Computed values

Task: estimate the GFN1-xTB (tight binding) result for Sn<sub>2</sub>Ge<sub>5</sub>C (Pm, no. 6).
Answer: volume per atom 22.0 Å³ per atom

Task: estimate the HSE06 result for clinopyroxene manganese metagermanate (remark: not the ground state).
Answer: volume per atom 12.0 Å³ per atom
Experimentally, MnGeO3 (Pbca) has a volume of 12.07 Å³/atom (diffraction).

Q: What does HSE06 give for stannite CuZn2InS4 (I-42m)?
A: The volume per atom is 20.7 Å³ per atom.

Q: What does r2SCAN+rVV10 give for CuCsF<sub>3</sub> (P4/mbm, no. 127)?
A: The volume per atom is 15.7 Å³ per atom.

Q: What does r²SCAN give for MgO<sub>3</sub> (Aea2, no. 41)?
A: The volume per atom is 9.3 Å³ per atom.

Task: estimate the r²SCAN result for As₂Co₂Nd (I4/mmm, tetragonal).
Answer: volume per atom 16.5 Å³ per atom

Task: estimate the r²SCAN result for Cr<sub>4</sub>Ta<sub>4</sub>Ti<sub>3</sub>Hf (P2/m, no. 10).
Answer: volume per atom 15.7 Å³ per atom

Task: estimate the mBEEF result for Hg<sub>3</sub>Cd<sub>2</sub>Se<sub>2</sub>Te<sub>3</sub> (Cm, no. 8).
Answer: volume per atom 32.8 Å³ per atom

Q: What does HSE06 give for Ir<sub>4</sub>As<sub>4</sub>Te<sub>3</sub>Se (R3, no. 146)?
A: The volume per atom is 19.0 Å³ per atom.

Task: estimate the HISS result for Co2AgAl3 (P4/mmm).
Answer: volume per atom 12.9 Å³ per atom

Q: What does r²SCAN give for Cs<sub>2</sub>TeO<sub>2</sub>F<sub>4</sub> (C2/m, no. 12)?
A: The volume per atom is 19.4 Å³ per atom.

Q: What does r²SCAN give for GaZn<sub>8</sub>Ca<sub>2</sub>Sr (R-3m, no. 166)?
A: The volume per atom is 18.9 Å³ per atom.

Q: What does r2SCAN+rVV10 give for Cr<sub>7</sub>V (I4/mmm, no. 139)?
A: The volume per atom is 11.4 Å³ per atom.

Q: What does GGA-PBEsol give for AlGaBAs<sub>2</sub>P (C2, no. 5) (remark: doubtful: it relaxed to a cell whose proportions differ from the given one's by over 8%)?
A: The volume per atom is 18.6 Å³ per atom.

Q: What does r²SCAN give for SbAlTe<sub>3</sub> (P2<sub>1</sub>/m, no. 11)?
A: The volume per atom is 37.1 Å³ per atom.

Q: What does GGA-PBEsol give for Cu<sub>2</sub>YSi<sub>2</sub> (Fmmm, no. 69)?
A: The volume per atom is 15.3 Å³ per atom.